HISS gives ZrSSe (Pmn2_1) a calculated lowest direct band-gap energy E_dir of 1.817 eV and a hole eff. mass (directional harmonic avg.) of 0.353 m_0.
DFT (PBEsol) gives CsMg4SbP2 (P4/mmm) a lowest zone-center optical phonon frequency (negative if imaginary) of 29.84 1/cm.
DFT (PBEsol) gives Sc2InO (R-3m) a DOS near E_F (about ±0.2 eV) of 0.297 states/eV per atom and an average v_F of 5.030 10⁵ m/s.
SevenNet-0 (machine-learned potential) gives HfMgTi2As2 (I4mm) a heat of formation of -0.75 eV atom⁻¹.
r2SCAN meta-GGA predicts that NaTiSe4 (P2_1/c) ((010)-plane biaxial strain: +2%) has a volume per atom of 25.4 Å3/atom. Experimentally, unstrained NaTiSe4 (P21/c) has a volume of 23.86 Å³/atom (diffraction).
PET-OMat-S (machine-learned potential) gives SrFeSn3 (I4mm) a G_VRH of 21.23 GPa, a Hill-averaged Young's modulus of 56.36 GPa, a single-crystal elastic constant C11 of 95.51 GPa, a single-crystal elastic constant C12 of 30.10 GPa, a single-crystal elastic constant C13 of 39.31 GPa and a single-crystal elastic constant C33 of 81.97 GPa.
SCAN+rVV10 gives InSH (Pm) a hole eff. mass (directional harmonic avg.) of 2.481 m_0.
AM05 predicts that H6NiO3F3 (R3m) has a total magnetic moment per atom of 0.08 μB/atom.
r2SCAN meta-GGA predicts that Au2In2Sb (P-3m1) (+1% biaxial strain in the (0001) plane) has a length of lattice vector a of 4.505 Å, a lattice parameter c of 6.888 Å, a theoretical density of 10.23 g/cc, a ⟨d_NN⟩ of 2.820 Å and a minimum first-shell coordination distance d_min of Au of 2.776 Å.
PET-MAD-S 1.6+D3(BJ) (machine-learned potential) gives Cd4SeSTe2 (Aem2) a lowest zone-center optical phonon frequency (negative if imaginary) of 29.21 1/cm.
HSE06 hybrid DFT gives PtCu2Al3 (P-3m1) a DOS near E_F (about ±0.2 eV) of 0.163 states/eV per atom.
HSE06+BSE gives HCl (Pnma) a lowest direct exciton binding energy of 2.035 eV, a lowest optically allowed excitonic transition energy of 5.616 eV and a 589 nm refractive index with excitonic contributions included of 1.666.
r²SCAN+SOC predicts that Sr4Ag6AlGa (Fmm2) (remark: doubtful: it includes the strain energy of another functional's geometry) has a heat of formation of -0.28 eV atom⁻¹.
DFT (PBEsol) predicts that Ag6ZnGa (P-6m2) (remark: doubtful: the k-mesh, or the interpolation on it, may be too coarse) has a DOS near E_F (about ±0.2 eV) of 0.282 states/eV per atom.
r2SCAN meta-GGA predicts that TaNbN2 (Cm) (at 6 GPa) has a DOS near E_F (about ±0.2 eV) of 0.242 states/eV per atom.
DFT (PBEsol) predicts that Zn4Be3S6Se (R3m) has a volume per atom of 17.5 Å3/atom.